Calculated properties

cubic Ba<sub>2</sub>CuPtZn<sub>6</sub> in Fm-3m was studied in SevenNet-l3i5 (machine-learned potential) (remark: without LO-TO splitting), where its highest Γ-point phonon frequency equals 293 cm^-1.
Within vdW-DF3-opt1, rhombohedral C<sub>3</sub>H<sub>12</sub>GaN in R3m (at 8 GPa) (remark: without LO-TO splitting) is found to have a highest Γ-point phonon frequency of 3061 cm^-1.
MnRuFeAl in F-43m was studied in optPBE-vdW (remark: not the ground state; without LO-TO splitting), where its highest Γ-point phonon frequency equals 341 cm^-1.
Ti3V2N4 in C2/m was studied in DFT-PBEsol (remark: without LO-TO splitting), where its highest Γ-point phonon frequency equals 699 cm^-1.
trigonal As<sub>3</sub>GaIn<sub>7</sub>N<sub>5</sub> in P3m1 was studied in PET-OMat-S+D3(BJ) (machine-learned potential) (remark: without LO-TO splitting), where its highest Γ-point phonon frequency equals 545 cm^-1.
orthorhombic CO<sub>2</sub> in Pbcn (at 1.5 GPa) was studied in HSE06+D3 (remark: without LO-TO splitting), where its highest Γ-point phonon frequency equals 2471 cm^-1. Experimentally, CO2 (alpha-CO2 (cubic), Pa-3) has a highest zone-centre phonon of 2344 cm⁻¹ (film, 65 K, infrared transmission spectroscopy).
Within DFT-r2SCAN, rhombohedral BeHg<sub>3</sub>STe<sub>3</sub> in R3m (remark: without LO-TO splitting) is found to have a highest Γ-point phonon frequency of 459 cm^-1.
Within PET-MAD-S 1.6 (machine-learned potential), tetragonal Se<sub>2</sub>TeZn<sub>3</sub> in I-4m2 (remark: without LO-TO splitting) is found to have a highest Γ-point phonon frequency of 217 cm^-1.
tetragonal C<sub>2</sub>Ga<sub>4</sub>SSe in I-4 was studied in DFT-PBEsol (remark: without LO-TO splitting), where its highest Γ-point phonon frequency equals 715 cm^-1.
rhombohedral CoPd<sub>3</sub>Pt<sub>3</sub> in R3m was studied in EAM (force field) (remark: without LO-TO splitting), where its highest Γ-point phonon frequency equals 252 cm^-1.
tetragonal CoCuIn<sub>6</sub>Pd<sub>8</sub> in I4/mmm was studied in SevenNet-l3i5 (machine-learned potential) (remark: without LO-TO splitting), where its highest Γ-point phonon frequency equals 177 cm^-1.
Zr3PtNiCuAl3 in P-6 was studied in DFT-PBEsol (remark: without LO-TO splitting), where its highest Γ-point phonon frequency equals 347 cm^-1.
monoclinic Cd<sub>2</sub>Pb<sub>8</sub>SSe<sub>3</sub>Te<sub>6</sub> in Pm was studied in PET-OMAD-S (machine-learned potential) (remark: without LO-TO splitting), where its highest Γ-point phonon frequency equals 192 cm^-1.
tetragonal Al<sub>3</sub>CuP<sub>2</sub>Se<sub>2</sub> in P-4m2 was studied in vdW-DF-cx (remark: without LO-TO splitting), where its highest Γ-point phonon frequency equals 449 cm^-1.
Within PET-OMat-S (machine-learned potential), tetragonal InMg<sub>5</sub>Ru<sub>4</sub> in P4/mmm (remark: without LO-TO splitting) is found to have a highest Γ-point phonon frequency of 362 cm^-1.
Within PET-OMat-S (machine-learned potential), tetragonal BaNa<sub>4</sub>Y<sub>4</sub> in I4/mmm (remark: without LO-TO splitting) is found to have a highest Γ-point phonon frequency of 146 cm^-1.
Within SevenNet-l3i5 (machine-learned potential), trigonal BaS<sub>3</sub>Ti in P3m1 (remark: without LO-TO splitting) is found to have a highest Γ-point phonon frequency of 357 cm^-1. When BaS3Ti (hexagonal room-temperature phase, P63cm) is measured, the highest zone-centre phonon is 385 cm⁻¹ (300 K, polarized Raman).
Within DFT-HSE06, rhombohedral F<sub>6</sub>OsPb in R-3 (remark: without LO-TO splitting) is found to have a highest Γ-point phonon frequency of 635 cm^-1.
Within DFT-r2SCAN, trigonal MnO<sub>6</sub>SeSr in P312 (remark: without LO-TO splitting) is found to have a highest Γ-point phonon frequency of 718 cm^-1.
CaCu6Ge2 in P4/mmm was studied in DFT-HSE06 (remark: without LO-TO splitting), where its highest Γ-point phonon frequency equals 240 cm^-1.
Within MACE-MPA-0 (machine-learned potential), tetragonal Ni<sub>8</sub>Si in I4/mmm (remark: without LO-TO splitting) is found to have a highest Γ-point phonon frequency of 280 cm^-1.
hexagonal Co<sub>4</sub>CuPt in P-6 was studied in EAM (force field) (remark: without LO-TO splitting), where its highest Γ-point phonon frequency equals 307 cm^-1.
B2 AgSc (+1% biaxial strain in the (001) plane) was studied in DFT-PBEsol (remark: without LO-TO splitting), where its highest Γ-point phonon frequency equals 166 cm^-1.
Within PET-OMat-S (machine-learned potential), W5V2 in I4/mmm (remark: without LO-TO splitting) is found to have a highest Γ-point phonon frequency of 310 cm^-1.
Within DFT-PBEsol, orthorhombic GeTa<sub>2</sub>Ti in Cmcm (remark: without LO-TO splitting) is found to have a highest Γ-point phonon frequency of 276 cm^-1.
monoclinic C<sub>10</sub>H<sub>10</sub>Br<sub>4</sub> in P2<sub>1</sub>/c (at 4 GPa) was studied in rVV10 (remark: without LO-TO splitting), where its highest Γ-point phonon frequency equals 3130 cm^-1.
Within SevenNet-l3i5 (machine-learned potential), tetragonal BaMn<sub>4</sub>P<sub>4</sub>Y in P4/mmm (remark: without LO-TO splitting) is found to have a highest Γ-point phonon frequency of 376 cm^-1.
Within SevenNet-0 (machine-learned potential), tetragonal Al<sub>2</sub>Pd<sub>5</sub>Yb in I4/mmm (remark: without LO-TO splitting) is found to have a highest Γ-point phonon frequency of 324 cm^-1.
KSnH in P21/m was studied in PET-OMat-S (machine-learned potential) (remark: without LO-TO splitting), where its highest Γ-point phonon frequency equals 1411 cm^-1.
monoclinic CuSe<sub>3</sub>SnSr in P2<sub>1</sub>/m was studied in PET-OMat-S (machine-learned potential) (remark: without LO-TO splitting), where its highest Γ-point phonon frequency equals 180 cm^-1.
tetragonal In<sub>2</sub>Mg in I4/mmm (+3% uniaxial strain along [110]) was studied in vdW-DF-cx (remark: doubtful: the differences between the cells may be largely numerical noise or rounding; without LO-TO splitting), where its highest Γ-point phonon frequency equals 191 cm^-1.
Within PET-MAD-S 1.6 (machine-learned potential), hexagonal Cu<sub>6</sub>Ti<sub>2</sub>W in P6/mmm (remark: without LO-TO splitting) is found to have a highest Γ-point phonon frequency of 268 cm^-1.